C8H12N4 (space group P-1), +1.2% uniaxial strain along [001] | HSE06+D3 | average volume per atom: 9.5 Å3/atom [observed: unstrained C8H12N4 (P-1): volume = 9.86 Å³/atom (183 K, diffraction)]
Te3Se4 (space group C2/m), at 1.5 GPa | rev-vdW-DF2 | average volume per atom: 28.3 Å3/atom
PbHg4SSe4 (space group R3m) | r²SCAN | average volume per atom: 24.2 Å3/atom
MgCd3O4 (space group Pmmm) | r²SCAN | average volume per atom: 12.3 Å3/atom
AuPb (space group P2_1/m) | r²SCAN | average volume per atom: 24.3 Å3/atom
MnTiVO4 (space group Cm), -0.8% biaxial strain in the (010) plane | MACE-MPA-0 (machine-learned potential) | average volume per atom: 11.2 Å3/atom
IrCo5 (space group P-62m) | LDA | average volume per atom: 10.7 Å3/atom
Mg2CuAlTe4 (space group I-42m) | vdW-DF | average volume per atom: 32.6 Å3/atom
γ-TaNO | PBEsol | average volume per atom: 13.4 Å3/atom [observed: volume = 13.51 Å³/atom (diffraction)]
ScAuIn (space group P-62m) | SevenNet-0 (machine-learned potential) | average volume per atom: 21.1 Å3/atom
Mo3Se4 (space group R-3m) | rVV10 (remark: not the ground state) | average volume per atom: 22.0 Å3/atom [observed: Mo3Se4 (R-3): volume = 21.06 Å³/atom (diffraction)]
KBi2NbS6 (space group C2/m) | PBEsol | average volume per atom: 25.4 Å3/atom
Sr4Ir4Ga2SiGe (space group I4mm) | PET-OMat-S (machine-learned potential) | average volume per atom: 23.8 Å3/atom
Nb3Cu4 (space group I4/mmm) | LDA | average volume per atom: 14.0 Å3/atom
YSc2O3 (space group P-3m1) | PBEsol | average volume per atom: 11.7 Å3/atom
IrCo4Al5 (space group P4/mmm) | HSE06 | average volume per atom: 11.6 Å3/atom
ZrNbAl6 (space group Amm2) | PBEsol | average volume per atom: 16.2 Å3/atom
Ti2ZrCo3 (space group P4/mmm) | r²SCAN | average volume per atom: 13.8 Å3/atom
Sn3O4 (space group P21/c), -1.5% biaxial strain in the (100) plane | r2SCAN+rVV10 | average volume per atom: 15.8 Å3/atom
Rb4IrS4 (space group C2/m) | MACE-MPA-0 (machine-learned potential) (remark: not the ground state) | average volume per atom: 33.2 Å3/atom
Ta2Mo2S7Te (space group P3m1), -1% uniaxial strain along [1-100] | rev-vdW-DF2 | average volume per atom: 19.5 Å3/atom
Hf2Sn3Se10 (space group C2/m), +0.75% biaxial strain in the (001) plane | r2SCAN+D3(BJ) | average volume per atom: 26.4 Å3/atom
Rb2HgF6 (space group Fm-3m), -1.6% uniaxial strain along [001] | PBEsol | average volume per atom: 18.1 Å3/atom
Hf2Nb2WC5 (space group R3m), +0.8% biaxial strain in the (0001) plane | MACE-MPA-0 (machine-learned potential) | average volume per atom: 11.7 Å3/atom
Cr2InC (space group R3m) | rMS-RPBEl | average volume per atom: 12.4 Å3/atom
ScCsTe2O8 (space group P-3m1) | MACE-MPA-0 (machine-learned potential) | average volume per atom: 22.1 Å3/atom
double perovskite Ba2MnWO6 | LDA+U (remark: not the ground state) | average volume per atom: 13.3 Å3/atom
Sr2Au3AlGa4 (space group P-4m2) | r²SCAN | average volume per atom: 21.1 Å3/atom
As2S2Se (space group R3m), -1% biaxial strain in the (0001) plane | r2SCAN+D3(BJ) | average volume per atom: 20.8 Å3/atom
MgCu2F8 (space group I422) | LDA | average volume per atom: 10.7 Å3/atom
Sn3Pb2Si3 (space group P3m1), at 4 GPa | PBEsol+D3 | average volume per atom: 28.3 Å3/atom
Sr2SnH8 (space group C2/m) | revTPSS | average volume per atom: 14.6 Å3/atom